First-principles data

CdSiP2 (I-42d)
functional: r2SCAN meta-GGA
volume: 21 Å³ per atom

NbVF6 (I4/mmm), +2% biaxial strain in the (110) plane
functional: r2SCAN meta-GGA
magnetic moment: 0.0 μB per atom

cubic Bi1 F6 Tl1 (Fm-3m), uniaxial [001] strain of +2.4%
functional: DFT (PBEsol)
electron effective mass: 0.40 electron masses

trigonal Mn1 O6 Pb1 W1 (P312), 90° spin spiral
functional: HSE06 hybrid DFT
calculated band gap: 2.0 eV

Sr2Ag2PSb (P-6m2), +4.5% biaxial strain in the (10-10) plane
functional: BEEF-vdW
density of states within about 0.2 eV of the Fermi level: 0.053 states/eV per atom

tetragonal Ag6 Al1 Ni1 (P4/mmm)
functional: r2SCAN meta-GGA
elastic constant C33: 142.1 GPa
elastic constant C44: 52.63 GPa
Poisson's ratio (Hill average): 0.372

PtFe15 (Pm-3m)
functional: MACE-MPA-0 (machine-learned potential)
longitudinal speed of sound in a polycrystal: 5.995 km/s
transverse speed of sound in a polycrystal: 3.151 km/s
elastic Debye temperature: 455.7 K

rhombohedral Cd5 S1 Se1 Te3 (R3m), R3m chemical order, 21% hetero-pairs
functional: Stillinger-Weber (force field)
energy relative to the R3m order with 14% unlike pairs: 0.017 meV/atom

tetragonal Cu2 Mn1 Rh5 (I4/mmm), (100) biaxial strain, ε = +1.6%
functional: HSE06 hybrid DFT
magnetic moment: 0.4 μB per atom

tetragonal Fe7 Pd9 (I4/mmm), (110) in-plane biaxial strain of +1%, no out-of-plane cell relaxation
functional: r2SCAN meta-GGA
remark: not the ground state
magnetic moment: 0.3 μB per atom

cubic spinel germanium(IV) nitride
functional: AK13
calculated smallest direct gap: 2.925 eV

InGaPAs (Pmm2), +1.6% biaxial strain in the (001) plane
functional: DFT (PBEsol)
remark: doubtful: the gap is so narrow that the bands may be inverted
hole mass (harmonic mean over directions): 0.059 m_e

trigonal Al1 B2 Ga5 N8 (P3m1), under an applied pressure of 6 GPa
functional: HSE06 hybrid DFT
lattice constant a: 3.008 Å
lattice constant c: 19.67 Å
density: 5.486 g/cm³
mean distance to the nearest neighbour: 1.773 Å
shortest distance from B to its first shell of neighbours: 1.494 Å
longest distance from B to its first shell of neighbours: 1.502 Å

ZnAl2O4 spinel (Fd-3m), +1.2% biaxial strain in the (111) plane
functional: r2SCAN meta-GGA
volume: 10 Å³ per atom
lab value: unstrained ZnAl2O4 (Fd-3m): volume = 9.44 Å³/atom (diffraction)

monoclinic B1 Cd1 H5 (C2/c)
functional: r2SCAN meta-GGA
hole mass (harmonic mean over directions): 0.938 m_e

rhombohedral Co6 Nb7 (R-3m), uniaxial [11-20] strain of +0.5%
functional: r2SCAN meta-GGA
mean transverse strain: -0.130 %